Simulation summary

1. ilmenite-type SnZnO3: PBE energy relative to the P2/c structure -124.8 meV/atom
2. FeCo6 (Cmcm): MEAM (force field) bulk modulus 187 GPa
3. HfSi2O6 (C222): PET-OMat-S+D3(BJ) (machine-learned potential) volume 17.0 Å³ per atom
4. Al6TaTi (C2/m): PBE (remark: doubtful: it includes the strain energy of another functional's geometry) formation energy -0.36 eV per atom
5. AlGa2InSb4 (Pm): PBEsol transverse speed of sound in a polycrystal 2.276 km/s, elastic Debye temperature 242.2 K
6. Ni16Cr6Ge7 (I-42m): PBE magnetic moment 0.00 μB per atom
7. CdSn5O6 (Cm): PBEsol volume 16.7 Å³ per atom
8. Ge3C (P3m1): PET-MAD-S 1.6 (machine-learned potential) bulk modulus 95 GPa
9. TaBiSn2O6 (Pmm2): rev-vdW-DF2 formation energy -1.83 eV per atom
10. In2ZnS4 (P6_3mc), ε = -3% along [1-100], all other strain components zero: HSE06+D3(BJ)-ATM calculated smallest direct gap 1.009 eV; vs experiment: unstrained In2ZnS4 (hexagonal, P63mc): band gap = 2.4 eV (powder, UV-vis diffuse reflectance)
11. rock-salt CdS (Fm-3m), +3% biaxial strain in the (001) plane: MACE-MPA-0 (machine-learned potential) lowest optical phonon at the zone centre (negative if imaginary) 26.21 cm⁻¹
12. La2NiIn5Ga5 (I-4m2), +0.8% biaxial strain in the (001) plane: WC density of states within about 0.4 eV of the Fermi level 0.378 states/eV per atom